First-principles data

- orthorhombic MgSeTe$_{3}$Zn$_{3}$ [Amm2, no. 38]: HSE06 E$_{f}$ -0.73 eV/atom
- rhombohedral La$_{2}$Zn$_{17}$ [R$\bar{3}$m, no. 166]: PET-OMat-S (machine-learned potential) E$_{f}$ -0.27 eV/atom [measured: formation enthalpy -473 kJ/mol, or -0.258 eV per atom (give or take 0.036, at 298 K, by solution calorimetry in tin)]
- monoclinic Pb$_{3}$S$_{2}$Se$_{4}$Zn$_{3}$ [Cm, no. 8]: PBEsol E$_{f}$ -0.48 eV/atom
- trigonal Pb$_{5}$Se$_{5}$SnTe [P3m1, no. 156]: PET-MAD-S 1.6 (machine-learned potential) E$_{f}$ -0.61 eV/atom
- tetragonal As$_{3}$PSi$_{4}$Ti$_{2}$V$_{2}$ [I4mm, no. 107]: r2SCAN+SOC E$_{f}$ -0.56 eV/atom
- tetragonal HfSiTi [P4/nmm, no. 129]: r2SCAN E$_{f}$ -0.77 eV/atom
- tetragonal Ca$_{2}$Ge$_{3}$Ir$_{4}$Zn [P$\bar{4}$m2, no. 115]: BLYP (remark: doubtful: it includes the strain energy of another functional's geometry) E$_{f}$ -0.59 eV/atom
- Al2Te5 [C2/m]: r2SCAN E$_{f}$ -0.08 eV/atom
- monoclinic CaO$_{4}$W [P2/c, no. 13]: r2SCAN E$_{f}$ -2.85 eV/atom [measured: CaO4W (I41/a): formation enthalpy -387 kcal/mol (298 K)]
- WSnS3Se [Pm]: r2SCAN+rVV10 E$_{f}$ -0.50 eV/atom
- monoclinic Ba$_{2}$O$_{2}$S$_{2}$Si [P2$_{1}$/m, no. 11]: MACE-MPA-0 (machine-learned potential) E$_{f}$ -2.34 eV/atom
- monoclinic FeGe$_{2}$MgZr [C2/m, no. 12]: HSE06 E$_{f}$ -0.13 eV/atom
- tetragonal Al$_{4}$GaN$_{5}$ [I4/m, no. 87]: PET-MAD-S 1.6 (machine-learned potential) E$_{f}$ -1.23 eV/atom
- orthorhombic Cs$_{3}$O$_{4}$Sb [Imm2, no. 44]: PBEsol E$_{f}$ -1.60 eV/atom
- hexagonal Co$_{4}$FeNi [P6/mmm, no. 191]: PBEsol E$_{f}$ 0.08 eV/atom
- trigonal CdSe$_{3}$Sn$_{3}$Te$_{3}$Zn$_{2}$ [P31m, no. 157]: PBEsol E$_{f}$ -0.37 eV/atom
- orthorhombic Al$_{5}$FeMn$_{2}$ [Amm2, no. 38]: AM05 (remark: doubtful: it includes the strain energy of another functional's geometry) E$_{f}$ -0.21 eV/atom
- trigonal AgCu$_{5}$ [P$\bar{3}$m1, no. 164]: RPA@PBEsol (remark: doubtful: it includes the strain energy of another functional's geometry) E$_{f}$ 0.07 eV/atom
- monoclinic Ge$_{2}$S$_{2}$Sb$_{2}$Te$_{3}$ [Cm, no. 8]: LDA E$_{f}$ -0.10 eV/atom
- tetragonal Mg$_{4}$SeTe$_{4}$Zn [I$\bar{4}$m2, no. 119]: r2SCAN E$_{f}$ -1.02 eV/atom
- B33 CuZr: PBEsol E$_{f}$ -0.14 eV/atom
- monoclinic O$_{47}$Ti$_{17}$ [P2/m, no. 10]: r2SCAN (remark: doubtful: it includes the strain energy of another functional's geometry) E$_{f}$ -2.16 eV/atom
- rhombohedral Cr$_{6}$Fe$_{7}$ [R$\bar{3}$m, no. 166]: r2SCAN (remark: doubtful: it includes the strain energy of another functional's geometry) E$_{f}$ 0.46 eV/atom
- Y3Fe2Au [P4/mmm]: r2SCAN (remark: doubtful: it includes the strain energy of another functional's geometry) E$_{f}$ -0.16 eV/atom
- rhombohedral Ga$_{2}$SSe$_{2}$ [R3m, no. 160]: optB88-vdW (remark: doubtful: it includes the strain energy of another functional's geometry) E$_{f}$ -0.50 eV/atom
- tetragonal FeGa$_{5}$Lu [P4/mmm, no. 123]: PBEsol E$_{f}$ -0.43 eV/atom
- orthorhombic CS$_{2}$Sc$_{4}$Se [Imma, no. 74], Imma atomic arrangement with 46% mixed pairs: r2SCAN E$_{f}$ -1.79 eV/atom
- tetragonal Au$_{2}$BaCl$_{2}$S$_{2}$Sr [P4mm, no. 99]: PET-MAD-S 1.6 (machine-learned potential) E$_{f}$ -1.51 eV/atom
- ScZrNO2 [Imma]: PBEsol E$_{f}$ -2.66 eV/atom
- trigonal Mo$_{6}$Ni$_{2}$Pt [P$\bar{3}$m1, no. 164]: PET-OMat-S (machine-learned potential) E$_{f}$ 0.19 eV/atom
- orthorhombic HgMgSe$_{5}$Zn$_{3}$ [Imm2, no. 44]: WC E$_{f}$ -0.66 eV/atom
- tetragonal Ag$_{2}$MgSc [P4/mmm, no. 123]: r2SCAN+SOC (remark: doubtful: it includes the strain energy of another functional's geometry) E$_{f}$ -0.25 eV/atom